{"compound": "monoclinic TaWReS6", "space_group": "#8", "system": "nanosheet, 2L", "method": "HSE06+D3(BJ)", "theoretical smallest direct gap [eV]": 1.820}
{"compound": "Na2ZrCl6", "space_group": "R-3", "method": "GW (G0W0 from r²SCAN)", "theoretical smallest direct gap [eV]": 6.420}
{"compound": "trigonal Rb2NaRhBr6(11-20)", "space_group": "#164", "system": "11.0 Å thick", "method": "vdW-DF-cx", "theoretical smallest direct gap [eV]": 1.286}
{"compound": "tetragonal YSc2N3(100)", "space_group": "#129", "system": "9.8 Å thick", "method": "LDA", "theoretical smallest direct gap [eV]": 0.631}
{"compound": "monoclinic SrS2(010)", "space_group": "#15", "system": "4.5 Å thick", "method": "HSE06", "theoretical smallest direct gap [eV]": 2.725}
{"compound": "monoclinic TeO3", "space_group": "#12", "system": "nanosheet, 2L", "method": "GW (G0W0 from PBEsol)", "theoretical smallest direct gap [eV]": 5.892}
{"compound": "trigonal Ba3Se2Po", "space_group": "#164", "method": "HSE06", "theoretical smallest direct gap [eV]": 2.502, "hole mass (harmonic mean over directions) [m_e]": 0.520}
{"compound": "CsSnF3", "space_group": "Pnma", "system": "(010) surface, 6.8 Å film", "method": "HISS+SOC", "theoretical smallest direct gap [eV]": 3.942}
{"compound": "Ba2AuSb", "space_group": "Fm-3m", "system": "(110) surface, 11.5 Å film", "method": "HSE06", "theoretical smallest direct gap [eV]": 0.909}
{"compound": "FrICl2", "space_group": "R-3m", "system": "(11-20) surface, 9.5 Å film", "method": "SG4", "theoretical smallest direct gap [eV]": 2.317}
{"compound": "trigonal TiSn2S6", "space_group": "#162", "system": "nanosheet, 2L", "method": "v2-sregTM", "theoretical smallest direct gap [eV]": 0.823}
{"compound": "tetragonal ScHfTaO6(100)", "space_group": "#102", "system": "7.2 Å thick", "method": "HSE06", "theoretical smallest direct gap [eV]": 5.176}
{"compound": "Al2TeSe4", "space_group": "I4/m", "system": "(100) surface, 11.2 Å film", "method": "HSE06", "theoretical smallest direct gap [eV]": 2.101}
{"compound": "trigonal CsHgInCl6(11-20)", "space_group": "#149", "system": "10.1 Å thick", "method": "HISS", "theoretical smallest direct gap [eV]": 4.941}
{"compound": "monoclinic PoHgSe2", "space_group": "#12", "system": "nanosheet, 2L", "method": "HSEsol", "theoretical smallest direct gap [eV]": 1.271}
{"compound": "monoclinic CaH2PbO2Br2(010)", "space_group": "#8", "system": "5.8 Å thick", "method": "LDA", "theoretical smallest direct gap [eV]": 3.147}
{"compound": "monoclinic CuCdAlS3(010)", "space_group": "#8", "system": "7.6 Å thick", "method": "HSE06", "theoretical smallest direct gap [eV]": 2.730}
{"compound": "cubic BaSrSi(110)", "space_group": "#216", "system": "13.6 Å thick", "method": "HSE06", "theoretical smallest direct gap [eV]": 0.477}
{"compound": "monoclinic CaYCuTe3(010)", "space_group": "#11", "system": "8.4 Å thick", "method": "HSE12s", "theoretical smallest direct gap [eV]": 2.107}
{"compound": "tetragonal Fr4TlBr5", "space_group": "#79", "method": "r2SCAN", "theoretical smallest direct gap [eV]": 4.356}
{"compound": "triclinic ReSTe", "space_group": "#2", "system": "nanosheet, 3L", "method": "HSEsol", "theoretical smallest direct gap [eV]": 1.534}
{"compound": "rhombohedral SrGeF", "space_group": "#166", "method": "PBEsol", "theoretical smallest direct gap [eV]": 0.560}
{"compound": "trigonal MgAcReO6(11-20)", "space_group": "#149", "system": "5.2 Å thick", "method": "HSEsol", "theoretical smallest direct gap [eV]": 2.807}
{"compound": "monoclinic Sr2Sn3O8", "space_group": "#12", "method": "r²SCAN+D3(BJ)-ATM", "theoretical smallest direct gap [eV]": 3.485}
{"compound": "Sr2SbBr", "space_group": "I41/amd", "system": "(001) surface, 10.0 Å film", "method": "HISS+SOC", "theoretical smallest direct gap [eV]": 1.845}
{"compound": "monoclinic HfZrS4", "space_group": "#12", "system": "nanosheet, 1 monolayer", "method": "HISS", "theoretical smallest direct gap [eV]": 2.476}
{"compound": "HfSeTe", "space_group": "F-43m", "system": "(100) surface, 9.7 Å film", "method": "HSE06", "theoretical smallest direct gap [eV]": 0.452}
{"compound": "trigonal In2TeSe", "space_group": "#164", "system": "nanosheet, 1 monolayer", "method": "HSE06+D3(BJ)", "theoretical smallest direct gap [eV]": 1.912}
{"compound": "monoclinic AsP", "space_group": "#11", "system": "nanosheet, 3L", "method": "r²SCAN+D4", "theoretical smallest direct gap [eV]": 0.855, "measured": "bulk P0.5As0.5 (alloy, Cmce): band gap 0.26 eV (absorption edge from polarised infrared reflection)"}
{"compound": "cubic SrGeF6(110)", "space_group": "#225", "system": "11.9 Å thick", "method": "HSE06", "theoretical smallest direct gap [eV]": 7.058}
{"compound": "GaAlAsSb", "space_group": "Pmc21", "system": "(010) surface, 14.4 Å film", "method": "HSE12s", "theoretical smallest direct gap [eV]": 0.946}
{"compound": "GaAlSb2", "space_group": "Pca21", "system": "(110) surface, 10.6 Å film", "method": "HSEsol", "theoretical smallest direct gap [eV]": 0.677}